DFT results

According to PET-MAD-S 1.6 (machine-learned potential), ZnHg4S5 (space group #119) has a bulk elastic modulus of 58 GPa. At the PET-OMat-S+D3(BJ) (machine-learned potential) level, A-type Y2O3 (space group P-3m1) shows a C44 of 80.53 GPa. According to PBEsol, WVN2 (space group #25) (P = 10 GPa) has a calculated Eg of 0.00 eV. At the HSE06@PBE level, BaBr2 (space group #225) (fixed BaCl2 cell) shows a calculated direct band gap of 5.830 eV. According to Stillinger-Weber (force field), HgCd5Se6 (space group #8) (under uniaxial strain of +2.4% in the [100] direction, other dimensions fixed) has an E_strained − E_unstrained of 4.521 meV per atom and a uniaxial stress (tension positive) of 2.126 GPa. According to PBE, Nb3TaC4 (space group #221) has a mass density of 9.367 g cm⁻³, a mean nearest-neighbor separation of 2.241 Å, a unit cell dimension a of 4.481 Å and a mean distance d_avg of the 6 nearest atoms from the Nb site of 2.241 Å. According to MACE-MPA-0 (machine-learned potential), Mg2GeZnO4 (space group P4/mmm) (remark: without LO-TO splitting) has a highest phonon wavenumber at q = 0 (without LO–TO splitting) of 367 1/cm. In experiments on CoF2 (P42/mnm), the ordered moment is 2.57 μB (for Co, at a low temperature). At the PBE+U level, CoF2 (space group #136) shows a maximum local spin moment of 2.801 Bohr magnetons. According to PBE+rVV10L, TiSSe (space group #156) (remark: doubtful: it includes the strain energy of another functional's geometry) has an E_f of -1.25 eV atom⁻¹. According to PBE, CuAu-I ordered GaInAs2 has a lowest Γ-point phonon frequency excluding acoustic modes (imaginary reported as negative) of 59.21 1/cm. According to PW91, AlIn2P2Sb (space group #119) has a cell volume per atom of 27.5 Å³/atom. According to r2SCAN, MoCrCN (space group #187) has a D(E) averaged from about 0.2 eV below to about 0.2 eV above EF of 0.375 states/eV per atom. At the PBEsol level, Hf2ZrSr3O9 (space group #123) (+3% (001) biaxial strain) shows a cell volume per atom of 14.6 Å³/atom. According to PBE, Al2GaP3 (space group #156) (remark: without LO-TO splitting) has a highest phonon wavenumber at q = 0 (without LO–TO splitting) of 433 1/cm. At the PBEsol level, β-MgPd3 (space group Pm-3m) (remark: doubtful) shows a mean carrier speed at the Fermi energy of 3.430 10⁵ m/s. According to PBE, triclinic CaGe2O5 (-1.5% uniaxial deformation along [010]) has a me* of 0.34 m_e. At the SCAN level, RuGe (space group #194) (from an initial WZ structure) (remark: doubtful: it includes the strain energy of another functional's geometry) shows an E_f of 0.14 eV atom⁻¹. In experiments on FePt (P4/mmm), the net moment is 1.7 μB/atom. At the PBEsol level, L10 FePt shows a net magnetization of 1.65 μB/atom. According to PET-MAD-S 1.6 (machine-learned potential), Na2NCl (space group #187) has a C11 of 25.04 GPa, a C12 of 37.12 GPa, a C13 of 4.47 GPa, a C33 of 58.88 GPa and a C44 of 9.84 GPa. According to PBE+D3, Zn4CdS5 (space group #119) has a hole effective mass mh* harmonically averaged over directions of 0.361 m_e. At the r2SCAN level, GaAlP2 (space group Cm) (+2.4% uniaxial strain along [010]) shows a unit cell dimension a of 14.27 Å, a unit-cell edge length b of 3.946 Å, a c-axis length of 9.153 Å, a mass density of 3.192 g cm⁻³, a mean nearest-neighbor separation of 2.364 Å and a shortest Al nearest-neighbour distance of 2.360 Å. At the PBEsol level, BiNi (space group #194) (fixed NiSb cell) shows a mean nearest-neighbor separation of 2.565 Å and a mean distance d_avg of the 6 nearest atoms from the Bi site of 2.591 Å. At the r2SCAN level, Nb4C3Si (space group #194) (remark: doubtful) shows a D(E) averaged from about 0.4 eV below to about 0.4 eV above EF of 0.383 states/eV per atom. At the WC level, YLaMgO4 (space group #107) (P = 4 GPa) shows a cell volume per atom of 12.3 Å³/atom. At the Stillinger-Weber (force field) level, a two-dimensional structure of WSSe (+1.5% in-plane biaxial strain) shows an E_strained − E_unstrained of 6.191 meV per atom and an average in-plane stress σ2D (+ tensile, − compressive) of 2.142 N/m. According to PBEsol+D3(BJ), CsNC (space group #38) has a me* of 0.66 m_e. At the WC level, cubic TaPb2ScO6 (space group #225) shows a cell volume per atom of 13.3 Å³/atom. According to PBEsol, GeSi3C3Sn (space group P3m1) (+3% biaxial strain in the (0001) plane, other dimensions held) has a D(E) averaged from about 0.2 eV below to about 0.2 eV above EF of 0.124 states/eV per atom and an average in-plane stress (tensile positive) of 8.054 GPa. At the GFN1-xTB (tight binding) level, AlInP2 (space group #160) (+2.4% uniaxial deformation along [11-20]) shows a cell volume per atom of 24.1 Å³/atom. According to PBEsol, KBiTiO4 (space group P4/nmm) has a hole effective mass mh* harmonically averaged over directions of 0.952 m_e. At the optB88-vdW level, 2H-AlCuO2 (space group #194) (-3.6% (0001) biaxial strain) shows an E_strained − E_unstrained of 30.85 meV per atom and an average in-plane stress (tensile positive) of -14.45 GPa. At the LDA level, Os (space group P63/mmc) (+1% biaxial strain in the (11-20) plane) (remark: without LO-TO splitting) shows a highest phonon wavenumber at q = 0 (without LO–TO splitting) of 210 1/cm.